Calculated properties

Formula, Symmetry, Case, Theory, Remark, Result, experimental value
triclinic C7H5Br2NO2, "P-1, triclinic", at p = 3 GPa, rVV10, -, volume per atom 10.5 Å3/atom, "C7H5Br2NO2 (P-1) at ambient pressure: volume = 12.35 Å³/atom (293 K, diffraction)"
ZrTaSTe3, P3m1, "+3% biaxial strain in the (0001) plane, other dimensions held", HSE06+D3(BJ), -, D(E) averaged from about 0.2 eV below to about 0.2 eV above EF 0.503 states/eV per atom; elastic strain energy 19.52 meV per atom; average of the two in-plane principal stresses (tension taken as positive) 3.968 GPa, -
hexagonal Y3FeIn5, "P-62m, hexagonal", -, DFT (r2SCAN), "not the ground state; doubtful: the run may have ended in a false, metastable or unconverged electronic or spin state", formation enthalpy -0.46 eV atom⁻¹, -
monoclinic Cu4NiSi2S7, "C2, monoclinic", at p = 1.5 GPa, hybrid DFT (HSE06), -, maximum atom-resolved spin moment 1.479 μ_B, -
trigonal Pu2O2S, "P-3m1, trigonal", -, hybrid DFT (HSE06), -, maximum atom-resolved spin moment 4.954 μ_B, -
cubic RuPt3, "Pm-3m, cubic", -, rSCAN, -, D(E) averaged from about 0.2 eV below to about 0.2 eV above EF 1.474 states/eV per atom; Fermi velocity averaged over the Fermi surface 3.424 10⁵ m/s, -
Mg5RhAg, P4/mmm, -, AM05, -, bulk elastic modulus 61 GPa, -
rhombohedral GeSn2S3Se3, "R3, rhombohedral", -, rev-vdW-DF2, -, volume per atom 23.5 Å3/atom, -
monoclinic Cd6S2Se3Te, "Cm, monoclinic", -0.8% biaxial strain parallel to (001), DFT-PBEsol, -, elastic strain energy 0.701 meV per atom; average of the two in-plane principal stresses (tension taken as positive) -0.479 GPa, -
Si2H4O2SSe, Pc, -, HSE06+D3, -, volumetric mass density 2.304 g/cm³; mean nearest-neighbour distance 1.585 Å; unit-cell edge length a 5.619 Å; unit-cell parameter b 6.297 Å; length of lattice vector c 8.663 Å; lattice angle β of the conventional cell 107.2 degrees, -
trigonal AlHBrI, "P-3m1, trigonal", -, DFT (LDA), -, computed band gap 0.00 eV, -
rhombohedral Ni2AuSn4, "R-3m, rhombohedral", at p = 16 GPa, N12, -, D(E) averaged from about 0.2 eV below to about 0.2 eV above EF 0.306 states/eV per atom, -
AgMnTiTe4, Imma, -, DFT-PBEsol, -, formation enthalpy -0.30 eV atom⁻¹, -
PdSiTe, Pca21, -, SOGGA, -, bulk elastic modulus 120 GPa, -
CuAgSbO3, Pc, -, DFT-PBEsol, doubtful, static εr 18.5, -
rhombohedral USn, "R-3m, rhombohedral", "under uniaxial strain of +2.4% in the [0001] direction, other dimensions fixed", MACE-MPA-0 (machine-learned potential), -, frequency of the lowest Γ-point optical mode (negative values denote imaginary frequencies) 69.31 cm^-1, -